W₂Ta₂GeSi₇ [Pm, no. 6] / MACE-MPA-0 (machine-learned potential) (remark: without LO-TO splitting) / ω_max(Γ) 367 1/cm
WFe₂Al [Fm3̄m, no. 225] / SevenNet-0 (machine-learned potential) (remark: not the ground state) / lowest zone-center optical phonon frequency (negative if imaginary) 145.3 1/cm
BaSr₂Zr₃O₉ [P4/mmm, no. 123] / MACE-MPA-0 (machine-learned potential) / cell volume per atom 15.0 Å^3/atom
Sn₃PbSe₂Te₂ [I4/mmm, no. 139], +3% biaxial (001) strain at constant perpendicular cell length / LDA (remark: doubtful: the k-mesh, or the interpolation on it, may be too coarse) / nearest-neighbor distance averaged over all atoms 3.042 Å / minimum first-shell coordination distance d_min of Se 3.050 Å
Sr₂RuNbO₆ [I4/m, no. 87] / PBEsol / average DOS within approximately ±0.2 eV of the Fermi level 0.336 states/eV per atom / spin polarization near the Fermi level -70.91 % / largest local spin magnetic moment μ_spin 0.744 μ_B
AlB₄P₅ [Cm, no. 8] / HSE06@PBE / computed smallest direct gap 1.357 eV
Ga₂AlAs₃ [P4̄m2, no. 115], ordered, space group P4̄m2, 22% unlike pairs / PBEsol / cell volume per atom 23.0 Å^3/atom
WSSe [P6̄m2, no. 187], ε_biax = -1% in the (0001) plane / LDA / m_e* 0.42 m_0
Au₂AgIn [Pmm2, no. 25] / PBEsol / average DOS within approximately ±0.2 eV of the Fermi level 0.266 states/eV per atom / average v_F 11.24 10⁵ m/s
lithium aluminum disulfide [P3m1, no. 156] / MACE-MPA-0 (machine-learned potential) / cell volume per atom 20.1 Å^3/atom
RbKCd₂F₆ [P4/mmm, no. 123] / SevenNet-l3i5 (machine-learned potential) / cell volume per atom 18.0 Å^3/atom
Ti3SiGe4 [P-43m], on the lattice of Sn3SiGe4 / PBE / incompressibility 36 GPa
Pb₂Sn₂S₃Se [R3m, no. 160], [0001]–[11̄00] shear strain: +3.6% / LDA / E_strained − E_unstrained 5.109 meV per atom / shear stress τ 1.728 GPa
MoPO₅ [P4/n, no. 85] / PBEsol / lattice parameter a 6.221 Å / unit-cell parameter c 4.192 Å / crystal density 4.236 g/cm³ / nearest-neighbor distance averaged over all atoms 1.583 Å; vs observed: a = 6.204, c = 4.3 Å (tetragonal, single crystal, single-crystal x-ray diffraction), density 4.19 g/cm³ (single crystal, X-ray density, X-ray diffraction)
PbSiAs2 [R3m] / r2SCAN+D3(BJ) / cell volume per atom 28.9 Å^3/atom
Li₂RhAl [F4̄3m, no. 216] / PBEsol / lowest zone-center optical phonon frequency (negative if imaginary) 235.2 1/cm